Simulation summary

crystal, space group, system, method, volume [Å³/atom], measured
Sb2Te3, R-3c, -1% uniaxial strain along [1-100], PBEsol, 35, unstrained Sb2Te3 (R-3m): volume = 31.24 Å³/atom (diffraction)